Q: What does r2SCAN give for K$_{3}$CuO [Pm$\bar{3}$m, No. 221]?
A: The density-of-states mass of the electrons is 0.909 mₑ, the electron mass in the lightest direction is 0.414 mₑ, the electron mass in the heaviest direction is 0.414 mₑ, the electrons' distance to the next band at their edge is 2.41 eV, the density-of-states mass of the holes is 10.057 mₑ and the hole mass in the lightest direction is 2.593 mₑ.

Task: estimate the r2SCAN+D4 result for GeAsSe [C2/m, No. 12].
Answer: volume 26.7 Å³/atom
As measured, GeAsSe (Pnna) has a volume of 24.94 Å³/atom (diffraction).

Q: What does r2SCAN give for KNa$_{2}$Zn$_{2}$Sb$_{4}$ [P4/nmm, No. 129]?
A: The volume is 27.4 Å³/atom.

Task: estimate the r2SCAN result for Rb$_{3}$BiBr$_{6}$ [P4$_{2}$/m, No. 84].
Answer: electronic permittivity 3.37

Task: estimate the r2SCAN result for AlSbO$_{3}$ [R$\bar{3}$, No. 148].
Answer: energy of formation -2.38 eV/atom

Task: estimate the r2SCAN result for LiCu$_{2}$TaS$_{4}$ [P$\bar{4}$2m, No. 111].
Answer: volume 22.8 Å³/atom

Task: estimate the r2SCAN result for Y(CO$_{3}$)Cl [P$\bar{6}$m2, No. 187].
Answer: net moment 0.00 μB/atom

Q: What does r2SCAN give for ferroelectric NaNO$_{2}$?
A: The density is 2.23 g/cm³ and the cohesive energy is 3.80 eV/atom.
Experiment gives it a density of 2.17 g/cm³ (293 K, from specific gravity).

Q: What does r2SCAN, from the optical spectrum give for KIrO$_{3}$ [Pm$\bar{3}$m, No. 221]?
A: The plasma energy of the free electrons is 4.63 eV.

Task: estimate the PBEsol, at 300 K with vibrations result for NaZnSb [P4/nmm, No. 129].
Answer: volume at 300 K with vibrations by PBEsol 24.39 Å³ per atom
When NaZnSb (P4/nmm) is measured, the volume is 24.61 Å³/atom (diffraction).

Q: What does r2SCAN+rVV10 give for PbHfO$_{3}$ [R3c, No. 161]?
A: The volume is 14.0 Å³/atom.
As measured, PbHfO3 (Pbam) has a volume of 13.97 Å³/atom (diffraction).

Q: What does r2SCAN, of the electrons alone, at long wavelengths give for ZrNBr [I$\bar{4}$m2, No. 119]?
A: The birefringence is 0.411 and the refractive index is 2.288.

Q: What does r2SCAN give for Cs$_{2}$MgSiO$_{4}$ [I$\bar{4}$, No. 82]?
A: The density is 4.58 g/cm³, the energy above competing phases is -26 meV/atom and the cohesive energy is 5.02 eV/atom.

Q: What does r2SCAN+rVV10 give for NaPaXe$_{2}$Br$_{6}$ [Fm$\bar{3}$m, No. 225]?
A: The energy of formation is -1.32 eV/atom.

Q: What does r2SCAN give for cubic perovskite CsCdF3?
A: The electronic permittivity is 2.51, the lowest optical vibration at Γ is 84 cm⁻¹ and the highest vibration at Γ, with the longitudinal shift is 426 cm⁻¹.

Task: estimate the r2SCAN+rVV10 result for Pd3S [Cmcm].
Answer: density 9.43 g/cm³, energy above competing phases 2 meV/atom, cohesive energy 4.37 eV/atom and states at Fermi level 0.25 per eV per atom
In experiments on Pd3S (Ama2), the density is 9.58 g/cm³ (single crystal).

Task: estimate the G0W0 with spin-orbit coupling result for BaIn$_{4}$I$_{6}$ [I4/mmm, No. 139].
Answer: theoretical band gap 2.76 eV

Q: What does r2SCAN+rVV10 give for Th$_{2}$SbTe [Fm$\bar{3}$m, No. 225]?
A: The net moment is 0.00 μB/atom.

Task: estimate the r2SCAN+rVV10 result for Ti3PtN [P4/mbm].
Answer: spin polarisation of the current, negative for the minority spin 0.0 %, root-mean-square Fermi velocity 3.13 10⁵ m/s, lowest plasma frequency of any direction 2.79 eV, resistivity times mean free path 17.7 10⁻¹⁶ Ω m², resistivity times mean free path, along the best axis 14.9 10⁻¹⁶ Ω m² and resistivity times mean free path, along the worst axis 19.5 10⁻¹⁶ Ω m²

Q: What does r2SCAN give for Li$_{2}$BaSnS$_{4}$ [I$\bar{4}$2m, No. 121] (remark: without LO-TO splitting)?
A: The top optical phonon is 356 cm-1.

Q: What does r2SCAN give for YHg3 [P63/mmc]?
A: The density is 12.27 g/cm³, the energy above competing phases is -52 meV/atom, the cohesive energy is 1.80 eV/atom and the states at Fermi level is 0.47 per eV per atom.

Task: estimate the HSE06+D3 result for In(NH$_{3}$)$_{2}$HF$_{2}$ [C2/m, No. 12].
Answer: theoretical least direct gap 6.14 eV, density 2.84 g/cm³ and energy above competing phases 76 meV/atom

Task: estimate the PBE result for YThH$_{6}$ [Pm$\bar{3}$, No. 200].
Answer: net moment 0.00 μB/atom

Task: estimate the anisotropic Eliashberg theory in PBEsol result for Zr3TcOs2 [P-3m1].
Answer: superconducting temperature by anisotropic Eliashberg theory 0.0 K

Task: estimate the r2SCAN result for VBe4C3 [P63/mmc] (remark: the magnetic order is undecided).
Answer: largest atomic moment 0.65 μB, magnetisation 0.16 T, size of the spin polarisation at Fermi level 61 % and lead of parallel spins over the best other order 3 meV per magnetic atom

Q: What does r2SCAN+D4 give for Cd5O4(OH)2 [P-3m1]?
A: The volume is 11.8 Å³/atom.

Q: What does Boltzmann equation in PET-MAD, on a structure that the potential relaxed and DFT didn't give for Sr$_{3}$Cu$_{2}$(CN$_{2}$)N$_{2}$ [P$\bar{4}$m2, No. 115] (temperature: 300)?
A: The mean lattice thermal conductivity at 300 K by the Boltzmann equation in a learned potential is 3.46 W/(m K), the lattice thermal conductivity in its best direction at 300 K by the Boltzmann equation in a learned potential is 4.72 W/(m K), the lattice thermal conductivity in its worst direction at 300 K by the Boltzmann equation in a learned potential is 0.93 W/(m K), the ratio of the best direction's lattice thermal conductivity to the worst's at 300 K by the Boltzmann equation in a learned potential is 5.10, the mean lattice thermal conductivity with one isotope of each element at 300 K by the Boltzmann equation in a learned potential is 3.53 W/(m K) and the mean width of the phonons, as a share of their frequency, at 300 K by the Boltzmann equation in a learned potential is 4.4 %.

Task: estimate the a learned potential, quasi-harmonic to first order, on a structure that the potential relaxed and DFT didn't result for BaAu$_{4}$Sn$_{12}$ [Im$\bar{3}$, No. 204].
Answer: thermal expansion along c at 300 K by a learned potential 11.5 10⁻⁶/K

Task: estimate the r2SCAN+rVV10 result for Cs2HfI6 [Fm-3m].
Answer: volume 43.1 Å³/atom
When it is measured, the volume is 43.46 Å³/atom (diffraction).

Q: What does r2SCAN+rVV10 give for MoO$_{2}$F$_{2}$ [Cmcm, No. 63]?
A: The net moment is 0.00 μB/atom.

Task: estimate the r2SCAN+rVV10 result for BaCuScTe$_{3}$ [Cmcm, No. 63].
Answer: energy of formation -1.37 eV/atom

Q: What does linear response in PBEsol give for TiIrSi [Pnma]?
A: The electron-phonon coupling λ is 0.71.